DFT results

Formula  Symmetry  System  Theory  Calculated band gap Eg [eV]  observed
wurtzite ZnS  P63mc  -4.5% uniaxial strain along [1-100]  HSE06 hybrid DFT  3.3  unstrained ZnS (2H, P63mc): band gap 3.91 eV (2 K, gap at Gamma)
monoclinic intermetallic LaAl  P2_1/m, #11  -  r2SCAN meta-GGA  0.0  LaAl (Cmcm): band gap 0 eV (a metal, no gap)